Simulation summary

Compound, Symmetry, System, Theory, Remark, Result, experimental value
Hf4AgIn3, I4/mmm, +3% biaxial strain in the (100) plane, PET-OMat-S (machine-learned potential), -, E_strained − E_unstrained 11.32 meV/atom; mean in-plane stress (negative in compression) 2.684 GPa, -
MnScLi2Se4, P2/m, -, PBEsol, -, E_form -1.14 eV atom⁻¹, -
α-V2Mg2O7, P2_1/c, -, N12, -, volume per atom 11.5 Å3/atom, volume = 11.74 Å³/atom (diffraction)
Cr7Ge, Pm-3, +1% biaxial strain in the (111) plane, mBEEF, -, average DOS within approximately ±0.2 eV of the Fermi level 0.772 states/eV per atom, -
AlYSi2, P-3m1, -, PBEsol, -, bulk modulus K 86 GPa, -
Ga2Pd3, P-3m1, -, r2SCAN, -, average DOS within approximately ±0.2 eV of the Fermi level 0.483 states/eV per atom, -
NbB3, R-3m, -, SCAN, -, average DOS within approximately ±0.2 eV of the Fermi level 0.088 states/eV per atom, -
IrNa2Br5, P4/mmm, -, MACE-MPA-0 (machine-learned potential), -, second-order elastic constant C11 26.09 GPa; second-order elastic constant C12 0.11 GPa; second-order elastic constant C13 3.55 GPa; second-order elastic constant C33 60.91 GPa; second-order elastic constant C44 -15.87 GPa, -
GaInSe2, P3m1, -, r²SCAN+D3(BJ), -, average electron effective mass 0.13 m_0, -
CoIrSc4, P4/mmm, -, PBEsol+DMFT, -, theoretical energy gap 0.00 eV, -
Sb4Te3, R-3m, -3% uniaxial strain along [11-20], LDA+SOC, doubtful: it relaxed to a cell whose proportions differ from the given one's by over 8%, volume per atom 30.1 Å3/atom, -
W2Mo2Se3Te5, P3m1, -3% biaxial strain in the (0001) plane, HSE06@PBE, -, theoretical E_g (direct) 1.442 eV, -
Li2ReCl6, P-31m, on the lattice of Li2ReBr6, PBEsol+SOC, -, magnetic moment 0.32 μ_B/atom, -
VSi, P213, -, LDA, -, volume per atom 12.7 Å3/atom, -
B8N2AsP3Sb2, C2, -, PBEsol, -, average electron effective mass 0.29 m_0, -
PtRhSr2Si2, P-4m2, -, HSE06, doubtful: it includes the strain energy of another functional's geometry, E_form -0.86 eV atom⁻¹, -
Hg3Cd2S5, R3m, -2.4% uniaxial strain along [1-100], r2SCAN, -, E_strained − E_unstrained 2.118 meV/atom; σ_uniaxial (tensile > 0) -1.008 GPa, -
C28H20F4N6, P2_1/m, at 1.5 GPa, r²SCAN+D3(BJ), doubtful: the gap is so narrow that the bands may be crossed or inverted, theoretical energy gap 0.10 eV, C28H20F4N6 (P21/m) at ambient pressure: optical gap = 0.81 eV (optical charge-transfer band)
Ti2TaOs, P4/mmm, -, MS1, -, average DOS within approximately ±0.2 eV of the Fermi level 0.863 states/eV per atom; mean magnitude of the group velocity on the Fermi surface 4.002 10⁵ m/s, -
Cd2Fe2Ge2N, C2/m, -, PBEsol, -, mean bond length between the Cd site and its 2 nearest neighbours 2.679 angstrom, -
Pd4MnTi3, P4/mmm, -0.8% biaxial strain in the (001) plane, r2SCAN, -, lattice constant a 3.083 angstrom; unit-cell edge length c 12.39 angstrom; ρ 8.797 g/cc; mean NN distance 2.618 angstrom; minimum distance from Pd to its nearest neighbors 2.623 angstrom; maximum distance from Pd to its first-shell neighbors 3.311 angstrom, -
C2H6Hg, P2_1/c, -, HSE06+D3(BJ), -, theoretical E_g (direct) 5.387 eV, -
AlAg3La2, Fmmm, +4.5% shear strain between [001] and [010], r2SCAN, -, mean NN distance 2.866 angstrom; minimum distance from Ag to its nearest neighbors 2.631 angstrom; maximum distance from Ag to its first-shell neighbors 2.890 angstrom, -
MgCu2Cl4, Aem2, -, PBEsol+D3(BJ), doubtful: it includes the strain energy of another functional's geometry, energy difference ΔE with respect to the I-42m ordered configuration 22.34 meV/atom, -